When a sheet of GaS (on the lattice of GaSe) is calculated with DFT-PBEsol, the computed smallest direct gap is 1.683 eV.

We ran HSE06@PBE on BN (space group P-6m2) (-1% uniaxial strain along [11-20]) and found that its computed smallest direct gap is 5.860 eV. Experimentally, BN (hexagonal (layered), P63/mmc) has a smallest direct gap of 6.42 eV (film, 300 K, photocurrent excitation spectroscopy).

When dolomite CaMgC2O6 (space group R-3, No. 148) is calculated with r2SCAN+rVV10, the computed smallest direct gap is 6.160 eV.

When the hafnium chloride HfCl4 (space group P2/c, No. 13) ((001) in-plane biaxial strain of +1.5%) is calculated with PBE0@PBE, the computed smallest direct gap is 6.280 eV.